DFT results

Experiment gives Cu3SbS4 (I-42m) a = 5.384, c = 10.762 Å (tetragonal famatinite, ceramic, 300 K, powder XRD) and a density of 4.635 g/cm³ (famatinite, 300 K). At the r2SCAN level, famatinite Cu₃SbS₄ in I4̄2m, no. 121 shows a lattice parameter a of 5.370 Å, a c-axis length of 10.74 Å, a D_calc of 4.724 g/cm3, a mean NN distance of 2.307 Å, a shortest S–X distance (X in the first shell) of 2.287 Å and a maximum first-shell bond length around sulfur of 2.438 Å.